Crystal & Symmetry & Case & Functional & Remark & Result & observed \\
\hline
SnGeSe2 & Pmn21 & Bi_Sn, 25% Bi doping & rev-vdW-DF2 & - & calculated energy of the lowest unoccupied state relative to the highest occupied state 0.000 eV & - \\
CoSi2 & P-3m1 & (11-20) surface, 7.0 Å film & LDA & doubtful: it includes the strain energy of another functional's geometry & surface energy per unit area 1.70 J m-2 & - \\
TiHfO4 & C2/m & - & PBE & - & smallest interatomic separation 1.751 Å & - \\
tetragonal YOCl & P4/nmm & - & PBEsol & - & average volume per atom 16.4 Å³ per atom & volume 16.75 Å³/atom (diffraction) \\